Relaxed structures from a DFT study of interstitial Mn in MoSe2 (P63/mmc)

They can include metastable forms and reference structures, such as a clean host or a free molecule. Learned potentials proposed many of the starting structures, and made any amorphous part.

A periodic cell (MnMo18Se36, charge +1, atomic moments summing to 3.7 μB), relaxed in r2SCAN+rVV10 with forces of up to 0.17 eV/Å left:
55
Lattice="9.916 0 0 4.958 8.5875 0 0 0 13.0926" pbc="T T T"
Mn 3.237 1.871 0.524
Se 1.46 0.844 1.631
Se 5.086 0.911 1.672
Se 8.263 0.961 1.693
Se 6.632 3.83 1.687
Se 9.91 3.825 1.675
Se 3.33 3.951 1.675
Se 4.962 6.678 1.693
Se 8.267 6.671 1.675
Se 11.57 6.682 1.687
Mo 3.316 1.915 3.283
Mo 8.27 4.774 3.342
Mo 11.542 4.772 3.349
Mo 13.219 7.632 3.345
Mo 6.631 1.929 3.355
Mo 9.888 1.931 3.358
Mo 4.987 4.777 3.354
Mo 6.618 7.595 3.358
Mo 9.903 7.609 3.351
Se 1.683 0.97 4.963
Se 4.941 0.964 4.972
Se 8.265 0.954 5.016
Se 3.305 3.801 4.971
Se 6.629 3.827 5.015
Se 9.915 3.827 5.013
Se 4.959 6.681 5.014
Se 8.273 6.674 5.014
Se 11.565 6.678 5.004
Se 3.307 1.909 8.101
Se 6.628 1.912 8.092
Se 9.902 1.909 8.098
Se 4.972 4.783 8.093
Se 8.264 4.77 8.122
Se 11.554 4.781 8.093
Se 6.607 7.62 8.097
Se 9.919 7.614 8.093
Se 13.22 7.631 8.119
Mo 1.622 0.937 9.736
Mo 5.004 0.932 9.73
Mo 3.309 3.868 9.73
Mo 8.266 0.961 9.77
Mo 6.607 3.814 9.766
Mo 9.927 3.814 9.767
Mo 4.966 6.679 9.768
Mo 8.267 6.69 9.767
Mo 11.565 6.677 9.767
Se 3.32 1.915 11.268
Se 6.608 1.901 11.421
Se 9.917 1.901 11.423
Se 4.954 4.772 11.421
Se 8.262 4.768 11.424
Se 11.571 4.772 11.423
Se 6.607 7.635 11.422
Se 9.92 7.632 11.423
Se 13.218 7.629 11.426

A periodic cell (MnMo38Se76, charge -2, atomic moments summing to 1.2 μB), relaxed in r2SCAN+rVV10:
115
Lattice="-11.5687 -8.5875 0 -13.2214 5.725 0 -6.6107 0 -13.0926" pbc="T T T"
Mn -28.097 -0.957 -12.51
Se -16.682 -7.719 -11.49
Se -14.875 -4.594 -11.496
Se -26.288 -1.994 -11.491
Se -24.779 -4.795 -11.416
Se -21.488 -4.768 -11.42
Se -18.198 -4.752 -11.433
Se -23.111 -1.908 -11.416
Se -19.828 -1.902 -11.423
Se -16.536 -1.882 -11.423
Se -13.207 -1.886 -11.414
Se -9.916 -1.901 -11.415
Se -24.772 0.967 -11.427
Se -21.481 0.951 -11.418
Se -18.183 0.956 -11.419
Se -14.873 0.953 -11.42
Se -11.568 0.958 -11.425
Se -8.29 0.96 -11.418
Se -19.844 3.797 -11.417
Se -16.528 3.799 -11.432
Mo -14.869 -6.681 -9.809
Mo -18.22 -6.643 -9.756
Mo -26.451 -3.86 -9.754
Mo -23.136 -3.816 -9.757
Mo -19.834 -3.808 -9.759
Mo -16.57 -3.79 -9.755
Mo -13.182 -3.796 -9.752
Mo -21.474 -0.957 -9.752
Mo -24.747 -0.924 -9.751
Mo -18.18 -0.947 -9.753
Mo -14.875 -0.949 -9.758
Mo -11.566 -0.936 -9.75
Mo -8.264 -0.949 -9.758
Mo -23.135 1.912 -9.757
Mo -19.837 1.905 -9.752
Mo -16.527 1.909 -9.759
Mo -13.213 1.898 -9.752
Mo -9.929 1.909 -9.752
Mo -18.177 4.725 -9.753
Se -16.515 -7.622 -8.144
Se -21.486 -4.767 -8.097
Se -18.189 -4.76 -8.091
Se -14.878 -4.787 -8.143
Se -11.561 -4.76 -8.089
Se -26.454 -1.9 -8.141
Se -23.13 -1.909 -8.09
Se -19.828 -1.908 -8.089
Se -16.527 -1.903 -8.091
Se -13.22 -1.902 -8.092
Se -9.915 -1.904 -8.096
Se -21.485 0.953 -8.093
Se -18.179 0.956 -8.094
Se -14.876 0.953 -8.094
Se -11.57 0.958 -8.081
Se -8.27 0.96 -8.092
Se -19.835 3.815 -8.092
Se -16.528 3.808 -8.089
Se -13.221 3.811 -8.094
Se -11.594 -6.677 -4.958
Se -23.143 -3.846 -4.96
Se -19.823 -3.848 -4.963
Se -9.934 -3.797 -4.959
Se -21.481 -0.957 -4.951
Se -18.153 -0.954 -4.956
Se -19.815 1.927 -4.959
Se -18.174 -6.686 -4.927
Se -14.88 -6.68 -4.928
Se -16.52 -3.823 -4.93
Se -13.226 -3.814 -4.927
Se -14.865 -0.957 -4.927
Se -11.571 -0.949 -4.927
Se -8.265 -0.949 -4.93
Se -4.954 -0.95 -4.927
Se -16.517 1.906 -4.925
Se -13.221 1.898 -4.926
Se -9.914 1.899 -4.926
Se -14.877 4.766 -4.926
Mo -13.226 -7.632 -3.272
Mo -21.482 -4.769 -3.283
Mo -18.182 -4.777 -3.273
Mo -14.874 -4.777 -3.264
Mo -11.562 -4.775 -3.284
Mo -8.263 -4.72 -3.32
Mo -19.791 -1.95 -3.319
Mo -23.178 -1.938 -3.32
Mo -16.521 -1.913 -3.274
Mo -13.217 -1.91 -3.262
Mo -9.921 -1.908 -3.271
Mo -6.611 -1.909 -3.273
Mo -18.184 0.95 -3.283
Mo -14.87 0.947 -3.261
Mo -11.569 0.95 -3.261
Mo -8.261 0.95 -3.264
Mo -4.955 0.952 -3.261
Mo -16.528 3.812 -3.265
Mo -13.217 3.807 -3.272
Se -21.484 -0.957 -1.738
Se -14.871 -6.681 -1.598
Se -11.562 -6.687 -1.625
Se -23.137 -3.812 -1.622
Se -19.831 -3.817 -1.616
Se -16.528 -3.82 -1.605
Se -13.211 -3.824 -1.606
Se -9.909 -3.822 -1.621
Se -6.619 -3.821 -1.624
Se -18.185 -0.965 -1.627
Se -14.875 -0.962 -1.598
Se -11.565 -0.957 -1.595
Se -8.264 -0.958 -1.603
Se -4.96 -0.958 -1.602
Se -16.534 1.899 -1.608
Se -13.221 1.906 -1.598
Se -9.914 1.915 -1.605
Se -6.611 1.91 -1.6
Se -14.873 4.768 -1.607

A periodic cell (MnMo38Se76, atomic moments summing to 4.8 μB), relaxed in r2SCAN+rVV10:
115
Lattice="-11.5687 -8.5875 0 -13.2214 5.725 0 -6.6107 0 -13.0926" pbc="T T T"
Se -24.793 -4.758 -11.451
Se -18.179 -4.759 -11.451
Se -14.858 -4.759 -11.454
Se -23.138 -1.901 -11.456
Se -19.831 -1.908 -11.452
Se -16.52 -1.912 -11.453
Se -13.215 -1.897 -11.456
Se -9.92 -1.903 -11.454
Se -21.483 0.947 -11.45
Se -18.177 0.946 -11.451
Se -24.781 0.964 -11.452
Se -14.88 0.963 -11.457
Se -11.577 0.967 -11.453
Se -16.522 3.823 -11.453
Se -16.502 -7.605 -11.427
Se -21.493 -4.759 -11.446
Se -26.433 -1.893 -11.45
Se -8.281 0.979 -11.421
Se -19.833 3.784 -11.426
Mo -14.842 -6.652 -9.766
Mo -18.176 -6.647 -9.769
Mo -26.447 -3.803 -9.789
Mo -23.141 -3.801 -9.789
Mo -19.831 -3.812 -9.787
Mo -16.519 -3.819 -9.789
Mo -13.215 -3.804 -9.792
Mo -21.487 -0.954 -9.791
Mo -18.175 -0.955 -9.793
Mo -8.275 -0.961 -9.775
Mo -24.783 -0.945 -9.79
Mo -14.872 -0.944 -9.797
Mo -11.565 -0.938 -9.791
Mo -23.131 1.918 -9.789
Mo -19.83 1.883 -9.77
Mo -16.531 1.916 -9.792
Mo -13.227 1.915 -9.794
Mo -9.944 1.926 -9.77
Mo -18.171 4.769 -9.778
Se -16.516 -7.624 -8.123
Se -21.493 -4.756 -8.12
Se -18.177 -4.753 -8.118
Se -14.858 -4.752 -8.118
Se -11.563 -4.76 -8.13
Se -26.428 -1.899 -8.118
Se -23.137 -1.901 -8.126
Se -19.829 -1.904 -8.132
Se -16.518 -1.905 -8.136
Se -13.218 -1.895 -8.135
Se -9.923 -1.904 -8.121
Se -21.488 0.948 -8.122
Se -18.173 0.945 -8.123
Se -14.878 0.961 -8.135
Se -11.583 0.964 -8.121
Se -8.268 0.963 -8.123
Se -19.831 3.81 -8.122
Se -16.523 3.82 -8.124
Se -13.225 3.824 -8.134
Se -18.175 -6.686 -4.958
Se -14.878 -6.682 -4.969
Se -11.569 -6.672 -4.971
Se -23.132 -3.826 -4.97
Se -19.817 -3.826 -4.971
Se -16.522 -3.823 -4.958
Se -13.228 -3.808 -4.97
Se -9.912 -3.81 -4.971
Se -21.477 -0.959 -4.971
Se -18.183 -0.967 -4.958
Se -14.883 -0.957 -4.957
Se -11.572 -0.958 -4.961
Se -8.264 -0.962 -4.966
Se -4.972 -0.963 -4.975
Se -19.838 1.898 -4.962
Se -16.542 1.889 -4.975
Se -13.223 1.891 -4.975
Se -9.907 1.894 -4.973
Se -14.885 4.761 -4.97
Mo -13.229 -7.631 -3.314
Mo -21.457 -4.789 -3.323
Mo -18.173 -4.778 -3.299
Mo -14.869 -4.778 -3.301
Mo -8.27 -4.781 -3.304
Mo -11.571 -4.745 -3.323
Mo -23.126 -1.902 -3.318
Mo -19.835 -1.924 -3.301
Mo -16.529 -1.918 -3.296
Mo -13.226 -1.908 -3.3
Mo -9.913 -1.908 -3.302
Mo -6.617 -1.918 -3.303
Mo -18.185 0.942 -3.301
Mo -11.57 0.95 -3.306
Mo -8.259 0.939 -3.303
Mo -4.954 0.94 -3.303
Mo -14.882 0.956 -3.304
Mo -16.559 3.789 -3.327
Mo -13.224 3.785 -3.324
Se -11.567 -6.646 -1.667
Se -23.119 -3.841 -1.672
Se -14.898 4.743 -1.666
Se -14.878 -6.686 -1.64
Se -19.823 -3.83 -1.64
Se -16.521 -3.826 -1.636
Se -13.223 -3.809 -1.641
Se -9.917 -3.809 -1.642
Se -6.619 -3.827 -1.64
Se -21.481 -0.96 -1.638
Se -18.186 -0.965 -1.637
Se -14.88 -0.951 -1.639
Se -11.57 -0.954 -1.641
Se -8.263 -0.962 -1.636
Se -4.967 -0.969 -1.643
Se -16.542 1.897 -1.639
Se -13.222 1.896 -1.642
Se -9.908 1.897 -1.647
Se -6.607 1.896 -1.642
Mn 0 0 0

A periodic cell (MnMo38Se76, charge +2, atomic moments summing to 4.7 μB), relaxed in r2SCAN+rVV10:
115
Lattice="-11.5687 -8.5875 0 -13.2214 5.725 0 -6.6107 0 -13.0926" pbc="T T T"
Se -16.532 -7.64 -11.512
Se -24.791 -4.792 -11.511
Se -21.492 -4.778 -11.507
Se -18.196 -4.769 -11.513
Se -14.889 -4.769 -11.507
Se -26.444 -1.929 -11.506
Se -23.136 -1.917 -11.513
Se -19.839 -1.91 -11.506
Se -16.54 -1.905 -11.512
Se -13.223 -1.909 -11.514
Se -9.905 -1.904 -11.512
Se -14.876 0.944 -11.505
Se -11.567 0.945 -11.506
Se -24.779 0.956 -11.508
Se -21.474 0.956 -11.512
Se -18.181 0.951 -11.507
Se -8.263 0.955 -11.507
Se -19.828 3.815 -11.505
Se -16.528 3.799 -11.51
Mo -14.887 -6.692 -9.861
Mo -26.444 -3.856 -9.852
Mo -16.56 -3.804 -9.855
Mo -13.222 -3.807 -9.863
Mo -24.779 -0.967 -9.862
Mo -23.109 1.922 -9.854
Mo -18.18 -6.677 -9.849
Mo -23.145 -3.825 -9.848
Mo -19.845 -3.819 -9.846
Mo -21.489 -0.953 -9.848
Mo -18.187 -0.953 -9.845
Mo -14.879 -0.964 -9.848
Mo -11.565 -0.963 -9.849
Mo -8.258 -0.951 -9.846
Mo -19.827 1.906 -9.845
Mo -16.53 1.896 -9.844
Mo -13.22 1.893 -9.845
Mo -9.918 1.903 -9.845
Mo -18.175 4.766 -9.847
Se -16.534 -7.64 -8.19
Se -21.494 -4.776 -8.185
Se -18.201 -4.769 -8.187
Se -14.908 -4.756 -8.221
Se -11.536 -4.757 -8.219
Se -26.443 -1.95 -8.217
Se -23.134 -1.917 -8.19
Se -19.841 -1.909 -8.185
Se -16.542 -1.901 -8.187
Se -13.222 -1.907 -8.19
Se -9.902 -1.899 -8.188
Se -18.181 0.949 -8.181
Se -14.876 0.941 -8.184
Se -11.565 0.942 -8.185
Se -21.469 0.955 -8.187
Se -8.261 0.957 -8.185
Se -19.827 3.816 -8.185
Se -16.532 3.794 -8.185
Se -13.218 3.791 -8.186
Mn -13.23 -5.719 -6.546
Se -18.196 -6.679 -4.906
Se -14.906 -6.694 -4.872
Se -11.535 -6.692 -4.873
Se -23.123 -3.823 -4.906
Se -19.824 -3.815 -4.908
Se -16.53 -3.807 -4.903
Se -13.219 -3.773 -4.874
Se -9.91 -3.809 -4.902
Se -21.464 -0.954 -4.905
Se -8.27 -0.953 -4.907
Se -4.973 -0.963 -4.905
Se -18.17 -0.948 -4.907
Se -14.878 -0.927 -4.906
Se -11.564 -0.93 -4.907
Se -19.835 1.907 -4.907
Se -16.531 1.922 -4.907
Se -13.22 1.923 -4.908
Se -9.915 1.914 -4.911
Se -14.874 4.771 -4.903
Mo -13.22 -7.642 -3.23
Mo -21.478 -4.77 -3.247
Mo -18.175 -4.771 -3.245
Mo -14.885 -4.757 -3.231
Mo -11.555 -4.758 -3.23
Mo -8.263 -4.772 -3.243
Mo -23.106 -1.92 -3.238
Mo -19.82 -1.905 -3.246
Mo -16.52 -1.9 -3.244
Mo -13.221 -1.867 -3.239
Mo -9.921 -1.902 -3.244
Mo -6.617 -1.911 -3.246
Mo -4.988 0.942 -3.238
Mo -18.179 0.96 -3.247
Mo -14.876 0.971 -3.247
Mo -11.566 0.968 -3.248
Mo -8.27 0.958 -3.248
Mo -16.531 3.827 -3.244
Mo -13.217 3.827 -3.244
Se -14.886 -6.68 -1.585
Se -11.554 -6.68 -1.585
Se -23.125 -3.818 -1.581
Se -19.826 -3.815 -1.587
Se -16.529 -3.808 -1.58
Se -13.221 -3.795 -1.586
Se -9.911 -3.809 -1.579
Se -6.611 -3.817 -1.585
Se -21.469 -0.955 -1.58
Se -8.268 -0.951 -1.587
Se -4.97 -0.957 -1.58
Se -18.173 -0.947 -1.585
Se -14.874 -0.932 -1.581
Se -11.568 -0.935 -1.581
Se -16.53 1.919 -1.587
Se -13.22 1.92 -1.587
Se -9.915 1.914 -1.585
Se -6.622 1.908 -1.581
Se -14.873 4.773 -1.579

A periodic cell (MnMo38Se76, charge +1, atomic moments summing to 3.9 μB), relaxed in r2SCAN+rVV10:
115
Lattice="-11.5687 -8.5875 0 -13.2214 5.725 0 -6.6107 0 -13.0926" pbc="T T T"
Se -24.795 -4.761 -11.458
Se -21.495 -4.757 -11.456
Se -18.177 -4.759 -11.458
Se -14.858 -4.756 -11.457
Se -26.428 -1.898 -11.458
Se -23.137 -1.904 -11.462
Se -19.831 -1.913 -11.458
Se -16.521 -1.912 -11.46
Se -13.215 -1.896 -11.461
Se -9.918 -1.904 -11.459
Se -21.485 0.943 -11.458
Se -18.176 0.94 -11.458
Se -24.781 0.963 -11.458
Se -14.881 0.96 -11.461
Se -11.583 0.966 -11.459
Se -16.522 3.819 -11.46
Se -16.504 -7.609 -11.423
Se -8.284 0.979 -11.424
Se -19.831 3.781 -11.428
Mo -14.844 -6.659 -9.787
Mo -18.179 -6.645 -9.773
Mo -26.447 -3.806 -9.796
Mo -23.142 -3.806 -9.797
Mo -19.831 -3.819 -9.794
Mo -16.522 -3.817 -9.795
Mo -13.213 -3.804 -9.799
Mo -21.486 -0.957 -9.798
Mo -18.175 -0.96 -9.799
Mo -8.275 -0.963 -9.781
Mo -24.782 -0.947 -9.798
Mo -14.872 -0.949 -9.801
Mo -11.564 -0.941 -9.797
Mo -23.129 1.915 -9.796
Mo -19.83 1.877 -9.786
Mo -16.533 1.913 -9.797
Mo -13.23 1.915 -9.799
Mo -9.945 1.929 -9.786
Mo -18.164 4.76 -9.78
Se -16.515 -7.624 -8.133
Se -21.494 -4.759 -8.129
Se -18.176 -4.753 -8.121
Se -14.859 -4.757 -8.131
Se -11.563 -4.762 -8.138
Se -26.43 -1.899 -8.129
Se -23.137 -1.904 -8.134
Se -19.83 -1.908 -8.138
Se -16.519 -1.907 -8.138
Se -13.218 -1.897 -8.139
Se -9.921 -1.906 -8.129
Se -21.486 0.945 -8.129
Se -18.174 0.942 -8.13
Se -14.879 0.957 -8.139
Se -11.582 0.964 -8.13
Se -8.274 0.963 -8.133
Se -19.831 3.804 -8.133
Se -16.52 3.816 -8.127
Se -13.225 3.824 -8.138
Se -18.175 -6.686 -4.955
Se -14.88 -6.678 -4.965
Se -11.569 -6.666 -4.96
Se -23.127 -3.826 -4.96
Se -19.818 -3.827 -4.962
Se -16.522 -3.82 -4.953
Se -13.226 -3.804 -4.962
Se -9.914 -3.807 -4.963
Se -21.479 -0.957 -4.964
Se -18.182 -0.966 -4.953
Se -14.881 -0.956 -4.954
Se -11.57 -0.954 -4.955
Se -8.264 -0.959 -4.959
Se -4.971 -0.963 -4.963
Se -19.838 1.9 -4.954
Se -16.542 1.895 -4.961
Se -13.224 1.891 -4.972
Se -9.906 1.896 -4.964
Se -14.886 4.762 -4.959
Mo -13.237 -7.623 -3.312
Mo -21.455 -4.791 -3.306
Mo -18.171 -4.778 -3.293
Mo -14.868 -4.775 -3.296
Mo -8.272 -4.778 -3.297
Mo -11.571 -4.739 -3.307
Mo -23.126 -1.9 -3.311
Mo -19.837 -1.921 -3.295
Mo -16.528 -1.914 -3.291
Mo -13.226 -1.902 -3.294
Mo -9.915 -1.906 -3.295
Mo -6.618 -1.915 -3.295
Mo -18.188 0.941 -3.293
Mo -8.259 0.944 -3.295
Mo -4.953 0.944 -3.297
Mo -14.879 0.955 -3.298
Mo -11.57 0.956 -3.299
Mo -16.556 3.797 -3.305
Mo -13.222 3.783 -3.319
Se -11.57 -6.643 -1.664
Se -23.117 -3.842 -1.669
Se -14.897 4.747 -1.67
Se -14.878 -6.682 -1.633
Se -19.818 -3.829 -1.633
Se -16.52 -3.823 -1.632
Se -13.225 -3.802 -1.634
Se -9.915 -3.805 -1.634
Se -6.62 -3.826 -1.634
Se -21.482 -0.959 -1.634
Se -18.185 -0.966 -1.632
Se -14.879 -0.951 -1.633
Se -8.264 -0.959 -1.63
Se -4.972 -0.964 -1.635
Se -11.569 -0.95 -1.635
Se -16.542 1.894 -1.636
Se -13.224 1.897 -1.634
Se -9.906 1.894 -1.636
Se -6.605 1.898 -1.634
Mn -0.001 -0.001 0.001

A periodic cell (MnMo38Se76, charge -1, atomic moments summing to 2 μB), relaxed in r2SCAN+rVV10 with forces of up to 0.10 eV/Å left:
115
Lattice="-11.5687 -8.5875 0 -13.2214 5.725 0 -6.6107 0 -13.0926" pbc="T T T"
Mn -28.101 -0.952 -12.497
Se -16.681 -7.724 -11.487
Se -14.873 -4.594 -11.487
Se -26.292 -1.998 -11.487
Se -24.779 -4.794 -11.407
Se -21.488 -4.771 -11.41
Se -18.196 -4.759 -11.423
Se -23.115 -1.906 -11.405
Se -19.829 -1.904 -11.408
Se -16.539 -1.888 -11.406
Se -13.205 -1.887 -11.408
Se -9.914 -1.905 -11.408
Se -14.872 0.95 -11.409
Se -24.774 0.965 -11.421
Se -21.484 0.951 -11.409
Se -18.183 0.955 -11.409
Se -11.567 0.954 -11.411
Se -8.287 0.958 -11.406
Se -19.843 3.796 -11.407
Se -16.528 3.797 -11.421
Mo -14.87 -6.683 -9.804
Mo -23.138 -3.818 -9.75
Mo -19.835 -3.814 -9.752
Mo -14.871 -0.955 -9.75
Mo -16.527 1.905 -9.75
Mo -18.212 -6.648 -9.747
Mo -26.448 -3.862 -9.746
Mo -16.567 -3.801 -9.746
Mo -13.181 -3.796 -9.746
Mo -21.478 -0.955 -9.744
Mo -8.263 -0.954 -9.75
Mo -24.76 -0.927 -9.745
Mo -18.181 -0.945 -9.744
Mo -11.564 -0.945 -9.743
Mo -23.134 1.91 -9.75
Mo -19.838 1.903 -9.744
Mo -13.215 1.9 -9.745
Mo -9.926 1.909 -9.744
Mo -18.176 4.726 -9.744
Se -16.512 -7.625 -8.133
Se -21.485 -4.768 -8.09
Se -18.188 -4.764 -8.085
Se -14.874 -4.79 -8.133
Se -11.561 -4.766 -8.085
Se -26.458 -1.904 -8.132
Se -23.136 -1.908 -8.087
Se -19.829 -1.909 -8.086
Se -16.527 -1.907 -8.088
Se -13.216 -1.905 -8.084
Se -9.912 -1.908 -8.089
Se -21.487 0.953 -8.085
Se -18.179 0.957 -8.086
Se -14.874 0.951 -8.09
Se -11.568 0.956 -8.08
Se -8.265 0.957 -8.087
Se -19.833 3.814 -8.085
Se -16.527 3.806 -8.082
Se -13.221 3.811 -8.086
Se -11.594 -6.675 -4.953
Se -23.146 -3.842 -4.953
Se -19.823 -3.84 -4.95
Se -9.931 -3.797 -4.952
Se -18.153 -0.951 -4.951
Se -19.814 1.928 -4.953
Se -18.174 -6.686 -4.92
Se -14.879 -6.679 -4.92
Se -16.521 -3.821 -4.92
Se -13.226 -3.814 -4.919
Se -21.484 -0.953 -4.947
Se -14.866 -0.955 -4.917
Se -11.572 -0.949 -4.916
Se -8.263 -0.949 -4.919
Se -4.954 -0.948 -4.919
Se -16.52 1.909 -4.919
Se -13.225 1.902 -4.917
Se -9.917 1.903 -4.918
Se -14.879 4.769 -4.924
Mo -13.224 -7.632 -3.268
Mo -21.485 -4.763 -3.277
Mo -18.18 -4.777 -3.266
Mo -14.873 -4.774 -3.258
Mo -11.561 -4.775 -3.278
Mo -8.262 -4.723 -3.314
Mo -23.176 -1.934 -3.316
Mo -19.791 -1.931 -3.313
Mo -16.521 -1.906 -3.266
Mo -13.218 -1.908 -3.255
Mo -9.918 -1.908 -3.265
Mo -6.606 -1.908 -3.267
Mo -18.185 0.949 -3.277
Mo -14.874 0.949 -3.255
Mo -11.57 0.956 -3.255
Mo -8.261 0.956 -3.258
Mo -4.956 0.954 -3.255
Mo -16.526 3.817 -3.26
Mo -13.221 3.814 -3.267
Se -21.484 -0.955 -1.729
Se -14.87 -6.681 -1.596
Se -11.561 -6.686 -1.62
Se -23.138 -3.808 -1.619
Se -19.829 -3.808 -1.618
Se -16.528 -3.817 -1.603
Se -13.211 -3.824 -1.602
Se -9.907 -3.822 -1.619
Se -6.618 -3.821 -1.618
Se -18.184 -0.96 -1.618
Se -14.873 -0.958 -1.594
Se -11.564 -0.954 -1.596
Se -8.262 -0.955 -1.601
Se -4.959 -0.956 -1.598
Se -16.536 1.904 -1.602
Se -13.224 1.912 -1.597
Se -9.915 1.92 -1.602
Se -6.61 1.91 -1.596
Se -14.873 4.771 -1.6

A periodic cell (MnMo38Se76, charge +2, atomic moments summing to 4.8 μB), relaxed in r2SCAN+rVV10:
115
Lattice="-11.5687 -8.5875 0 -13.2214 5.725 0 -6.6107 0 -13.0926" pbc="T T T"
Se -16.532 -7.64 -11.512
Se -24.791 -4.792 -11.511
Se -21.492 -4.778 -11.507
Se -18.196 -4.769 -11.513
Se -14.889 -4.769 -11.507
Se -26.444 -1.929 -11.506
Se -23.136 -1.917 -11.513
Se -19.839 -1.91 -11.506
Se -16.54 -1.905 -11.512
Se -13.223 -1.909 -11.514
Se -9.905 -1.904 -11.512
Se -14.876 0.944 -11.505
Se -11.567 0.945 -11.506
Se -24.779 0.956 -11.508
Se -21.474 0.956 -11.512
Se -18.181 0.951 -11.507
Se -8.263 0.955 -11.507
Se -19.828 3.815 -11.505
Se -16.528 3.799 -11.51
Mo -14.887 -6.692 -9.861
Mo -26.444 -3.856 -9.852
Mo -16.56 -3.804 -9.855
Mo -13.222 -3.807 -9.863
Mo -24.779 -0.967 -9.862
Mo -23.109 1.922 -9.854
Mo -18.18 -6.677 -9.849
Mo -23.145 -3.825 -9.848
Mo -19.845 -3.819 -9.846
Mo -21.489 -0.953 -9.848
Mo -18.187 -0.953 -9.845
Mo -14.879 -0.964 -9.848
Mo -11.565 -0.963 -9.849
Mo -8.258 -0.951 -9.846
Mo -19.827 1.906 -9.845
Mo -16.53 1.896 -9.844
Mo -13.22 1.893 -9.845
Mo -9.918 1.903 -9.845
Mo -18.175 4.766 -9.847
Se -16.534 -7.64 -8.19
Se -21.494 -4.776 -8.185
Se -18.201 -4.769 -8.187
Se -14.908 -4.756 -8.221
Se -11.536 -4.757 -8.219
Se -26.443 -1.95 -8.217
Se -23.134 -1.917 -8.19
Se -19.841 -1.909 -8.185
Se -16.542 -1.901 -8.187
Se -13.222 -1.907 -8.19
Se -9.902 -1.899 -8.188
Se -18.181 0.949 -8.181
Se -14.876 0.941 -8.184
Se -11.565 0.942 -8.185
Se -21.469 0.955 -8.187
Se -8.261 0.957 -8.185
Se -19.827 3.816 -8.185
Se -16.532 3.794 -8.185
Se -13.218 3.791 -8.186
Mn -13.23 -5.719 -6.546
Se -18.196 -6.679 -4.906
Se -14.906 -6.694 -4.872
Se -11.535 -6.692 -4.873
Se -23.123 -3.823 -4.906
Se -19.824 -3.815 -4.908
Se -16.53 -3.807 -4.903
Se -13.219 -3.773 -4.874
Se -9.91 -3.809 -4.902
Se -21.464 -0.954 -4.905
Se -8.27 -0.953 -4.907
Se -4.973 -0.963 -4.905
Se -18.17 -0.948 -4.907
Se -14.878 -0.927 -4.906
Se -11.564 -0.93 -4.907
Se -19.835 1.907 -4.907
Se -16.531 1.922 -4.907
Se -13.22 1.923 -4.908
Se -9.915 1.914 -4.911
Se -14.874 4.771 -4.903
Mo -13.22 -7.642 -3.23
Mo -21.478 -4.77 -3.247
Mo -18.175 -4.771 -3.245
Mo -14.885 -4.757 -3.231
Mo -11.555 -4.758 -3.23
Mo -8.263 -4.772 -3.243
Mo -23.106 -1.92 -3.238
Mo -19.82 -1.905 -3.246
Mo -16.52 -1.9 -3.244
Mo -13.221 -1.867 -3.239
Mo -9.921 -1.902 -3.244
Mo -6.617 -1.911 -3.246
Mo -4.988 0.942 -3.238
Mo -18.179 0.96 -3.247
Mo -14.876 0.971 -3.247
Mo -11.566 0.968 -3.248
Mo -8.27 0.958 -3.248
Mo -16.531 3.827 -3.244
Mo -13.217 3.827 -3.244
Se -14.886 -6.68 -1.585
Se -11.554 -6.68 -1.585
Se -23.125 -3.818 -1.581
Se -19.826 -3.815 -1.587
Se -16.529 -3.808 -1.58
Se -13.221 -3.795 -1.586
Se -9.911 -3.809 -1.579
Se -6.611 -3.817 -1.585
Se -21.469 -0.955 -1.58
Se -8.268 -0.951 -1.587
Se -4.97 -0.957 -1.58
Se -18.173 -0.947 -1.585
Se -14.874 -0.932 -1.581
Se -11.568 -0.935 -1.581
Se -16.53 1.919 -1.587
Se -13.22 1.92 -1.587
Se -9.915 1.914 -1.585
Se -6.622 1.908 -1.581
Se -14.873 4.773 -1.579

A periodic cell (MnMo18Se36, atomic moments summing to 4.6 μB), relaxed in r2SCAN+rVV10 with forces of up to 0.15 eV/Å left:
55
Lattice="9.916 0 0 4.958 8.5875 0 0 0 13.0926" pbc="T T T"
Se 4.954 0.944 1.661
Se 1.642 0.952 1.657
Se 8.26 0.952 1.662
Se 3.299 3.811 1.661
Se 6.605 3.809 1.66
Se 9.911 3.807 1.661
Se 4.953 6.678 1.663
Se 11.559 6.676 1.661
Se 8.236 6.659 1.813
Mo 3.295 1.889 3.319
Mo 6.596 1.906 3.318
Mo 9.918 1.906 3.322
Mo 4.954 4.765 3.32
Mo 11.553 4.766 3.32
Mo 9.939 7.643 3.348
Mo 13.212 7.618 3.317
Mo 8.252 4.702 3.355
Mo 6.555 7.657 3.355
Se 8.259 0.949 4.969
Se 1.647 0.968 4.999
Se 4.956 0.958 4.99
Se 3.298 3.808 4.968
Se 6.59 3.799 4.997
Se 9.93 3.8 5
Se 4.937 6.668 4.997
Se 8.254 6.669 4.983
Se 11.573 6.67 4.99
Se 3.304 1.897 8.06
Se 6.626 1.894 8.077
Se 9.936 1.899 8.078
Se 4.952 4.739 8.066
Se 11.581 4.732 8.061
Se 8.278 4.776 8.119
Se 6.638 7.609 8.115
Se 9.911 7.603 8.131
Se 13.235 7.62 8.072
Mo 1.68 0.973 9.733
Mo 4.958 0.996 9.731
Mo 8.29 0.953 9.741
Mo 3.305 3.788 9.744
Mo 6.591 3.797 9.736
Mo 9.962 3.797 9.738
Mo 4.953 6.628 9.734
Mo 11.625 6.61 9.726
Mo 8.267 6.663 9.801
Se 3.312 1.899 11.422
Se 6.624 1.897 11.394
Se 9.935 1.895 11.403
Se 8.256 4.63 11.421
Se 4.948 4.736 11.407
Se 11.589 4.737 11.421
Se 13.236 7.611 11.388
Se 6.497 7.665 11.409
Se 10.144 7.732 11.448
Mn 8.361 6.734 12.56
